[r2SCAN] cubic Ba2PtCuZn6 (space group Fm-3m): density = 6.830 g/cm³, mean distance to the nearest neighbour = 2.583 Å, lattice constant a = 9.655 Å, mean distance from the Cu site to its 6 nearest neighbours = 2.362 Å
[PBEsol] Ac2HfN2Te2 (space group I4/mmm): lowest optical phonon at the zone centre (negative if imaginary) = 25.02 cm⁻¹, onset of strong absorption (10 per μm) = 1.734 eV, reflectance at 589 nm = 36.19 %, refractive index at 589 nm = 3.818, extinction coefficient at 589 nm = 0.849, refractive index at 193 nm = 1.765
[r2SCAN] NaCl-type tin arsenide: computed band gap = 0.00 eV
[HSE06] Cd4SSe2Te (space group Amm2): lattice constant a = 4.373 Å, lattice constant b = 8.759 Å, lattice constant c = 12.37 Å, density = 5.379 g/cm³, mean distance to the nearest neighbour = 2.630 Å, shortest distance from Se to its first shell of neighbours = 2.635 Å
[BEEF-vdW] trigonal Ag2CdSTe (space group P3m1): energy of formation = -0.18 eV/atom
[SevenNet-l3i5 (machine-learned potential)] orthorhombic Sc4AsSe3 (space group Cmmm): lowest optical phonon at the zone centre (negative if imaginary) = 73.68 cm⁻¹
[PBEsol] orthorhombic YInHf2O7 (space group Imma): bulk modulus = 172 GPa
[LDA] hexagonal Ga6IrTeSe (space group P-6) (remark: doubtful): density of states within about 0.4 eV of the Fermi level = 0.332 states/eV per atom
[HSE06] Cu4AlInS6 (space group Cm), +2% uniaxial strain along [001]: volume = 19.4 Å³/atom
[HSE06] HfZr5GaSb2 (space group Amm2): computed band gap = 0.00 eV
[HSE06] cubic nickel germanate (space group Fd-3m): volume = 9.9 Å³/atom
[r2SCAN-L] monoclinic Ba2SnTe3 (space group C2/c) (remark: doubtful): mean electron mass = 0.32 m_e
[PBEsol] TiNi4Al5 (space group P4/mmm): lattice constant a = 2.857 Å, lattice constant c = 15.36 Å, density = 5.531 g/cm³, mean distance to the nearest neighbour = 2.509 Å
[PBEsol] tetragonal ordered In0.2Al0.8As0.8Sb0.2 (space group I-4m2), at 8 gigapascals (remark: doubtful): extinction coefficient at 193 nm = 2.683
[optB88-vdW] monoclinic K2CP2 (space group C2/m): hole mass (harmonic mean over directions) = 1.270 m_e
[r2SCAN] tetragonal Hf7Ru (space group I4/mmm): energy of formation = -0.02 eV/atom
[r2SCAN] Sr2Mn3Sb2O2 (space group I4/mmm), spins ferromagnetic: density of states within about 0.4 eV of the Fermi level = 0.359 states/eV per atom, spin polarisation near the Fermi level = -29.65 %, largest spin moment on one atom = 4.318 μB; vs measured: Sr2Mn3Sb2O2 (I4/mmm): ordered moment 3.4 μB (for Mn, 4 K, neutron powder diffraction)
[PBEsol] trigonal NaAlTe2 (space group P-3m1): hole mass (harmonic mean over directions) = 0.361 m_e, shear modulus (Hill average) = 21.47 GPa, Young's modulus (Hill average) = 54.19 GPa, elastic constant C11 = 80.73 GPa, elastic constant C12 = 29.28 GPa
[PBEsol] tetragonal V2FeGaN (space group P4/mmm): energy of formation = -0.61 eV/atom
[r2SCAN] tetragonal Pd2CuGa (space group P4/mmm), +1.6% isotropic strain within the (001) plane: volume = 13.9 Å³/atom
[WC] rhombohedral LiLaS2 (space group R-3m): energy of formation = -1.87 eV/atom
[GAM] orthorhombic Pb2BiInS5 (space group Cmc21): hole mass (harmonic mean over directions) = 0.733 m_e
[PET-OMat-S (machine-learned potential)] orthorhombic ordered TaAs0.5P0.5 (space group Imm2), Imm2 ordering, 50% unlike pairs: energy relative to the Imm2 order with 17% unlike pairs = -2.826 meV/atom
[r2SCAN] PbSrAsSbO6 (space group F-43m): volume = 13.3 Å³/atom